CoCuPd8 (Cmmm, #65) by DFT-PBEsol → volume 13.9 Å3/atom
CsRbH4N2 (Pm) by DFT-PBEsol → volume 16.0 Å3/atom
MoPtS3Te (P3m1, #156) by rVV10 → volume 21.3 Å3/atom
ZrAuCl6 (P-1), -3% biaxial strain in the (010) plane by r2SCAN+D3(BJ) → volume 24.3 Å3/atom
LaAgSSe (R-3m, #166) by N12 → volume 24.6 Å3/atom
coesite (SiO2), under biaxial strain of -1% in the (010) plane by DFT-PBEsol → volume 11.4 Å3/atom [measured: unstrained SiO2 (C2/c): volume 11.38 Å³/atom (diffraction)]
In6BiSb2Te2Se (C2/m, #12) by DFT-HSE06 → volume 28.4 Å3/atom
NbNi3 (Pmmn), +0.8% biaxial strain in the (010) plane by DFT-PBEsol → volume 12.0 Å3/atom [measured: unstrained NbNi3 (Pmmn): volume 12.44 Å³/atom (diffraction)]
Cu3TaTe4 (P-43m, #215) by PET-OMat-S (machine-learned potential) → volume 27.1 Å3/atom
HgBi2 (P-3m1) by AM05 → volume 30.6 Å3/atom
ordered PtNiGe0.5Si0.5 (P4mm, #99) by DFT-PBEsol → volume 13.0 Å3/atom
ordered Ga0.6In0.4As0.8Sb0.2 (Cm, #8) by PET-MAD-S 1.6 (machine-learned potential) → volume 26.1 Å3/atom
SrMgAg2In2 (P-3m1) by DFT-PBEsol → volume 24.1 Å3/atom
Ti2Ag (I4/mmm, #139), uniaxially strained by +2% along [100] by GAM → volume 17.9 Å3/atom
HfS2 (C2/m, #12) by rVV10 → volume 23.0 Å3/atom
V2Fe (Fddd) by DFT-PBEsol → volume 12.0 Å3/atom
SnPtMo2S8 (P-6m2) by r2SCAN+D3(BJ) → volume 19.4 Å3/atom
Ag5Ge (C2/m, #12) by HISS → volume 17.6 Å3/atom
NbOsRh2 (C2/m, #12) by optPBE-vdW → volume 15.0 Å3/atom
scheelite ScVO4, under biaxial strain of +0.75% in the (001) plane by SG4 → volume 10.4 Å3/atom [measured: unstrained ScVO4 (I41/amd): volume 11.79 Å³/atom (296 K, diffraction)]
ordered Sr0.5Ca0.5SbO2Cl (Amm2, #38) by DFT (LDA) → volume 17.1 Å3/atom
InAl5AsSb5 (P3m1, #156), at 6 GPa by PET-OMat-S+D3(BJ) (machine-learned potential) → volume 26.5 Å3/atom
Li5AuCu4 (Cmmm, #65) by HISS → volume 14.0 Å3/atom
CaIn2SnO6 (R3, #146) by DFT-HSE06 → volume 13.0 Å3/atom